Calculated properties

Crystal	Symmetry	Case	experimental value	Method	Remark	E_vac − E_CBM [eV]
Cd2SnO4	-	thin (010)-oriented layer, ~10 Å thick, outermost Cd replaced by Mg	-	PBEsol	-	5.1
tetragonal BaO2	I4/mmm	(001) face, 6.9 Å thin film	-	PW91	-	1.6
InGaZnO4	R3m	(11-20) face, 6.7 Å thin film	-	HSE06+D3(BJ)-ATM	-	4.3
beta-Si3N4	P63/m	(0001) face, 4.4 Å thin film	Si3N4 (amorphous): electron affinity = 2.1 eV	HSE06@PBE	-	4.1
Al4PAsSb2	Cm	(010) surface, 6.2 Å film	-	HSE06	doubtful: the step to a band edge, which was taken from another method's bands, may not hold here	4.8
orthorhombic CsAgCl2	-	(001) face, 8.7 Å thin film	-	HSE06@PBE	-	2.4
Si3Ge2Sn	P3m1	(11-20) face, film thickness: 4.1 Å, termination: H	-	LDA	-	2.9
ordered Sc0.8Al0.2N	Immm	(010) face, 8.9 Å thin film	-	vdW-DF-cx	-	3.2
zinc-blende ZnS	-	(110) face, 3.8 Å thin film	electron affinity = 3.8 eV ((110) face, photoemission ionisation energy minus band gap)	rev-vdW-DF2	-	3.5
CsLiTeO4	I-4	(100) surface, 9.1 Å film	-	PBE+D3(BJ)	-	4.0
GaAl2As3	I-4m2	(100) face, 10.0 Å thin film	-	LDA	-	4.5
1T-SnS2	-	2D sheet, 4-layer slab	SnS2 (P-3m1): electron affinity = 4.2 eV	r²SCAN+D3(BJ)	-	5.2
ZrNF	F-43m	(110) face, 3.6 Å thin film	-	HSE06	-	1.7
Ga3PAs2	Imm2	(100) face, 5.9 Å thin film	-	HSE06@PBE	-	4.7
MgCd3ZnTe5	R3m	(11-20) surface, 9.0 Å film	-	LAK	-	3.3
α-PbO2-type GeO2	-	(100) face, 6.5 Å thin film	-	HSE06@PBE	-	6.0
VNbO4	I41md	(110) surface, 4.7 Å film	-	r²SCAN	-	4.8
SnO2	P3121	(0001) face, 6.3 Å thin film	SnO2 (P42/mnm): electron affinity = 4.5 eV	r²SCAN	-	6.3
AlTaO4	C2/m	(001) surface, 18.5 Å film	-	PBE0@PBE	-	2.1
alpha-Al2O3	R-3c	(0001) face, 10.8 Å thin film	Al2O3 (phase not stated): electron affinity = 1.92 eV	r²SCAN	-	1.3
Cd2ZnTe3	P3m1	(11-20) face, 4.6 Å thin film	-	HSE06@PBE	-	3.2
ScGaAlN3	Imm2	(010) face, 6.5 Å thin film	-	PBEsol	-	2.7
BiSb7Te12	R3m	2D sheet, 2-layer slab	-	RPBE+D3	-	4.1
Sb2Ge3O9	-	Si substituting for Ge in a sheet, 1 in 6	-	WC	-	2.2